formula  space group  system  functional  V/N [A^3/atom]  measured
YTiO2S  P4/mmm, #123  -  DFT-PBE  15  -
Al2SeS  P-6m2, #187  -  PBE+D3(BJ)  23  -
Si5Ge3  P-43m  -  DFT-PBEsol  21  -
β-titanium(III) bromide  P6_3/mcm, #193  +2.4% biaxial strain in the (0001) plane  PBE+D3(BJ)  29  unstrained TiBr3 (R-3): volume = 28.21 Å³/atom (diffraction)
half-Heusler LuPtBi  F-43m  -  DFT (r2SCAN)  24  -
Fe2CrMoO8  C2/m  -  PBE+U  14  -
cubic Rb3Bi  -  -  DFT (r2SCAN)  46  -
YNiC2  Amm2, #38  -  DFT-PBE  12  -
Al3B5As8  Pm, #6  at 6 GPa  rev-vdW-DF2  16  -
TiRuP  P-62m, #189  at 2 GPa  RPBE  14  -
CuIn4  I4/mmm, #139  -  DFT-PBE  24  -
CsLiO  P6_3/mmc, #194  -  MACE-MPA-0 (machine-learned potential)  18  -